Computed values

compound  symmetry  system  functional  result  experiment
cubic Au1 Ga1 Li2  #216  -  PBEsol  bulk modulus 70 GPa  -
zinc-blende indium(III) phosphide  #216  -2.4% uniaxial strain along [110]  GFN1-xTB (tight binding)  average volume per atom 26.4 Å^3/atom  unstrained InP (F-43m): volume = 25.41 Å³/atom (diffraction)
cristobalite-type boron arsenate  #82  +1.5% biaxial strain in the (001) plane, other dimensions held  MACE-MPA-0 (machine-learned potential)  total energy per atom referenced to zero strain 1.509 meV atom⁻¹; average of the two in-plane principal stresses (tension taken as positive) 1.277 GPa  -
orthorhombic ordered Ti0.5Hf0.5Si0.5Ge0.5  #35  -  PET-OMAD-S (machine-learned potential)  heat of formation -0.54 eV/atom  -
AlB2-type zirconium diboride  -  -  r²SCAN  basal-plane resistivity due to electron-phonon scattering at 300 K 4.854 micro-ohm cm; phonon-limited electrical resistivity ρc at 300 K 5.952 micro-ohm cm; λep 0.126; mean free path of electrons at 300 K 47.29 nm  resistivity = 9.2 μΩ cm (AlB2 type, 293 K), resistivity = 10 μΩ cm (AlB2-type hexagonal, ceramic, 300 K, four-probe ac resistivity)
zinc-blende ZnS  F-43m  +1% uniaxial strain along [110]  PBEsol  effective mass of electrons 0.17 m_e  unstrained ZnS (zincblende, F-43m): electron mass = 0.3 m_e (298 K)
cubic C4 Nb1 Zr3  #221  -  PET-OMAD-S (machine-learned potential)  polycrystalline shear wave velocity 4.651 km/s; Debye temperature derived from elastic moduli 665.6 K  -
LiI  Fm-3m  +1.5% biaxial strain in the (001) plane  PBE+D3  calculated direct gap Eg,dir 4.252 eV  unstrained LiI (rock salt, Fm-3m): band gap = 6.1 eV (mostly low-temperature values)